Within r2SCAN+rVV10, SbPO2F6 (P-1) is found to have a formation energy of -2.51 eV per atom.

Within DFT (r2SCAN), Na6CeO5 (I4mm) is found to have a net magnetic moment of 0.00 μB per atom.

Within r2SCAN+U, Ba3CoO5 (I4/mcm) is found to have a net magnetic moment of 0.00 μB per atom.

UMg3Ni8 (R3m) was studied in DFT (r2SCAN) (remark: the magnetic order is undecided), where its net magnetic moment equals 0.04 μB per atom.

CaMg2Sb2 (P-3m1) was studied in diffusion Monte Carlo on cohesion (with LDA's fixed nodes, against r2SCAN), where its correction by diffusion Monte Carlo to the cohesive energy equals -0.14 eV per atom.

Li2CaI4 (P4_122) was studied in r2SCAN+rVV10, where its volume equals 34.5 Å³ per atom.

Fe3Pd13 (P4/mmm) (double counting: fixed, bands: pbesol, kelvin: 600) was studied in PBEsol+DMFT at 600 K with a fixed double counting, where its magnetic ions' share of the states at the poorer edge of the gap by DMFT, taken as 0 if there is no gap or a wide band sets it equals 0.00 %.

Within rev-vdW-DF2, boron iodide (P6_3/m) is found to have a net magnetic moment of 0.00 μB per atom.

Within DFT (r2SCAN), zinc thiogallate (P-42m) is found to have a net magnetic moment of 0.00 μB per atom.

ErPdGa2 (Cmcm) was studied in DFT (r2SCAN), where its shear modulus equals 57 GPa and its Young's modulus equals 145 GPa.

Within DFT (r2SCAN), Al2SbP (P-4m2) is found to have a net magnetic moment of 0.00 μB per atom.

Within DFT (r2SCAN), γ-magnesium hydride (Pbcn) is found to have a bulk modulus of 51 GPa. Experimentally, it has a bulk modulus of 44 GPa (295 K).

The (102) surface of In2SnSe (I-42d) was studied in r2SCAN+rVV10, where its surface energy equals 0.54 J/m².

Al2(CN2)3 (R-3c) was studied in DFT (r2SCAN), where its shear modulus equals 58 GPa and its Young's modulus equals 149 GPa.

Li2CuW2O8 (P-1) was studied in hybrid DFT (HSE06), where its calculated least direct gap equals 3.85 eV, its density equals 6.75 g/cm³ and its energy above competing phases equals 5 meV/atom.

Within DFT (r2SCAN), the (111) surface of PrTiN2 (Pmmn) is found to have a surface energy of 1.57 J/m².